{"compound": "w-BN", "space_group": "P6₃mc", "system": "under 4 GPa pressure", "method": "LDA", "lowest Γ-point phonon frequency excluding acoustic modes (imaginary reported as negative) [1/cm]": 475.6, "average high-frequency dielectric constant": 4.565, "static refractive index n(0) averaged over directions": 2.136, "signed birefringence (nε − nω)": 0.037, "experiment": "BN (F-43m) at ambient pressure: electronic permittivity 4.5; BN (cubic, F-43m) at ambient pressure: refractive index 2.12; BN (hexagonal layered (hBN), P63/mmc) at ambient pressure: size of the birefringence 0.9 (single crystal, at 250 nm, optically negative, imaging spectroscopic ellipsometry)"}
{"compound": "MoSi2-type Ni₂Ta", "system": "+0.75% (100) biaxial strain", "method": "GGA-PBE", "lowest Γ-point phonon frequency excluding acoustic modes (imaginary reported as negative) [1/cm]": 167.2}
{"compound": "rock-salt ZnO", "space_group": "Fm-3m", "system": "+2% uniaxial strain along [110]", "method": "rigid-ion Morse (force field)", "lowest Γ-point phonon frequency excluding acoustic modes (imaginary reported as negative) [1/cm]": 296.9}
{"compound": "AlScN₂", "space_group": "R-3m", "system": "+1% (11-20) biaxial strain", "method": "GGA-PBE", "lowest Γ-point phonon frequency excluding acoustic modes (imaginary reported as negative) [1/cm]": 189.7}
{"compound": "KTaO3", "space_group": "Pm-3m", "system": "+1.6% biaxial strain in the (111) plane", "method": "MACE-MPA-0 (machine-learned potential)", "lowest Γ-point phonon frequency excluding acoustic modes (imaginary reported as negative) [1/cm]": -116.2}
{"compound": "PbAgLi₂", "space_group": "F-43m", "method": "GGA-PBEsol", "lowest Γ-point phonon frequency excluding acoustic modes (imaginary reported as negative) [1/cm]": 109.4}
{"compound": "PbCdTe₂", "space_group": "R3m", "method": "PW91", "lowest Γ-point phonon frequency excluding acoustic modes (imaginary reported as negative) [1/cm]": 13.17}
{"compound": "Be2Zn3S3Se2", "space_group": "R3m", "method": "MACE-MPA-0+D3(BJ) (machine-learned potential)", "lowest Γ-point phonon frequency excluding acoustic modes (imaginary reported as negative) [1/cm]": 46.47}
{"compound": "HgZnS2", "space_group": "P3m1", "system": "-0.8% uniaxial strain along [0001]", "method": "GGA-PBE", "lowest Γ-point phonon frequency excluding acoustic modes (imaginary reported as negative) [1/cm]": 38.00}
{"compound": "Al₃As₂Sb", "space_group": "Cm", "method": "SevenNet-0 (machine-learned potential)", "lowest Γ-point phonon frequency excluding acoustic modes (imaginary reported as negative) [1/cm]": 57.05}
{"compound": "MoRu", "space_group": "P4/mmm", "system": "on the lattice of MoCu", "method": "PET-OMAD-S (machine-learned potential)", "lowest Γ-point phonon frequency excluding acoustic modes (imaginary reported as negative) [1/cm]": 162.0}
{"compound": "TiZrSr₂O₆", "space_group": "Pmm2", "method": "GGA-PBE", "lowest Γ-point phonon frequency excluding acoustic modes (imaginary reported as negative) [1/cm]": -164.9, "average high-frequency dielectric constant": 4.940, "static refractive index n(0) averaged over directions": 2.223}
{"compound": "InAs", "system": "+1.5% (110) biaxial strain", "method": "GGA-PBE", "lowest Γ-point phonon frequency excluding acoustic modes (imaginary reported as negative) [1/cm]": 193.8}
{"compound": "CoIrNi2Si4", "space_group": "Pm", "method": "GFN1-xTB (tight binding)", "lowest Γ-point phonon frequency excluding acoustic modes (imaginary reported as negative) [1/cm]": 93.53}
{"compound": "BaZrO3", "space_group": "Cmmm", "system": "on the lattice of PbZrO3", "method": "CHGNet 0.3.0 (machine-learned potential)", "lowest Γ-point phonon frequency excluding acoustic modes (imaginary reported as negative) [1/cm]": 92.86}
{"compound": "ZnPbTe₂", "space_group": "P-4m2", "system": "lattice fixed to that of HgZnTe₂", "method": "PET-MAD-S 1.6+D3(BJ) (machine-learned potential)", "lowest Γ-point phonon frequency excluding acoustic modes (imaginary reported as negative) [1/cm]": -33.97}